DFT results

crystal, symmetry, system, theory, remark, result, experimental value
W2TiMoSe8, P3m1, -, MS2, doubtful: it includes the strain energy of another functional's geometry, formation energy -0.71 eV per atom, -
tetragonal Ag2WTe4, I-42m, -, BEEF-vdW, without LO-TO splitting, highest zone-center phonon 218 cm⁻¹, -
tetragonal TiW, I4/mmm, -, DFT-r2SCAN, -, volume 16.1 Å³ per atom, -
rhombohedral W2NiAl3, R-3m, on the lattice of Ta2NiAl3, DFT-PBEsol, doubtful, lowest optical phonon at the zone centre (negative if imaginary) 95.89 cm⁻¹, -
trigonal In3N2P, P31m, -, DFT-PBEsol, without LO-TO splitting, highest zone-center phonon 539 cm⁻¹, -
orthorhombic Ca4Co2NiPtN4, Fmmm, -, DFT-PBEsol, -, bulk modulus 121 GPa, -
orthorhombic Y2Si3, Fdd2, -, DFT-HSE06, -, computed band gap 0.00 eV, -
hexagonal HfZrNi4Al2, P-6m2, -, BLYP, -, formation energy -0.68 eV per atom, -
orthorhombic Ti2NbAl3, Cmmm, -, PBEsol+DMFT, -, largest lasting moment of a d shell in the paramagnet 0.224 μB; largest instantaneous moment of a d shell 1.723 μB; mass enhancement of the quasiparticles 1.208, -
tetragonal AgCuTl2S4, I-4, -, PET-OMAD-S (machine-learned potential), -, elastic constant C44 27.00 GPa; Poisson's ratio (Hill average) 0.370; longitudinal speed of sound in a polycrystal 3.649 km/s; transverse speed of sound in a polycrystal 1.659 km/s; elastic Debye temperature 195.0 K, -
monoclinic Y3PdAg2, C2/m, -, DFT-HSE06, -, volume 23.3 Å³ per atom, -
hexagonal Ti6Ga2P, P-62m, -, DFT-HSE06, doubtful: it includes the strain energy of another functional's geometry, formation energy -0.72 eV per atom, -
Na2CrOCl5, Cm, -, DFT-PBEsol, doubtful, electron effective mass 7.16 electron masses, -
NaNbO2, R3m, -, DFT-r2SCAN, -, electron effective mass 1.15 electron masses, -
trigonal AlSiCN, P3m1, +2.4% biaxial strain in the (0001) plane, vdW-DF-cx, -, computed band gap 3.47 eV, -
cubic Rb2NaCaF6, Fm-3m, at 3 GPa, HISS, -, volume 16.5 Å³ per atom, -
monoclinic Ca2HfZrSbP3, Pm, at 4 GPa, DFT-r2SCAN, -, lattice constant a 6.723 Å; lattice constant b 3.855 Å; lattice constant c 7.071 Å; density 5.391 g/cm³; mean distance to the nearest neighbour 2.695 Å; shortest distance from Hf to its first shell of neighbours 2.585 Å, -
monoclinic SiGeC3, Cm, -, rev-vdW-DF2, -, formation energy 0.78 eV per atom, -
orthorhombic CaCuIn2, Cmcm, at 2 GPa, TM, -, density of states within about 0.2 eV of the Fermi level 0.295 states/eV per atom, -
Cs2PbCl2At2, I4/mmm, at 6 GPa, rSCAN, -, volume 36.3 Å³ per atom, -
tetragonal TiRuCuSn, I-4m2, -, DFT-HSE06, -, density of states within about 0.2 eV of the Fermi level 0.703 states/eV per atom; mean Fermi velocity 2.451 10⁵ m/s, -
CeCuAl3, Fmm2, -, DFT-r2SCAN, -, density of states within about 0.4 eV of the Fermi level 0.516 states/eV per atom; spin polarisation near the Fermi level 46.18 %; largest spin moment on one atom 0.899 μB, "CeCuAl3 (I4mm): ordered moment 0.28 μB (for Ce, the largest in an amplitude-modulated structure, below 2.7 K, by neutron diffraction, on a single crystal)"
SnGe, F-43m, -0.75% biaxial strain in the (110) plane, DFT-r2SCAN, -, "density of states within about 0.2 eV of the Fermi level 0.013 states/eV per atom; energy relative to the unstrained cell 1.391 meV/atom; mean in-plane stress, positive in tension -0.948 GPa", -
cubic Lu2AgSn, Fm-3m, on the lattice of Y2AgSn, r2SCAN-L, -, density of states within about 0.2 eV of the Fermi level 0.959 states/eV per atom; mean Fermi velocity 3.514 10⁵ m/s, -
Ba2OsBiO6, R-3, -, vdW-DF2, not the ground state, volume 16.9 Å³ per atom, -
triclinic Hg2MnZnS2Se2, P1, -1.5% biaxial strain in the (001) plane, DFT (LDA), -, magnetic moment 0.00 μB per atom, -
orthorhombic Mg2CdZnSe4, Pmm2, -, PBEsol+U, -, volume 25.4 Å³ per atom, -
orthorhombic CaYGe2, Amm2, -, DFT-PBEsol, -, phonon-limited resistivity at 300 K 39.3 μΩ cm, -
hexagonal Ti3Co2Cu3, P-62m, -, PET-OMat-S (machine-learned potential), -, lowest optical phonon at the zone centre (negative if imaginary) 105.5 cm⁻¹, -
trigonal InGa3PSb3, P3m1, -, DFT-r2SCAN, -, volume 28.2 Å³ per atom, -
tetragonal In2B3N5, I-4m2, -, PET-OMat-S+D3(BJ) (machine-learned potential), without LO-TO splitting, highest zone-center phonon 1035 cm⁻¹, -
monoclinic Sn5PbAs6, Cm, -, HSE06+D3(BJ), -, formation energy -0.02 eV per atom, -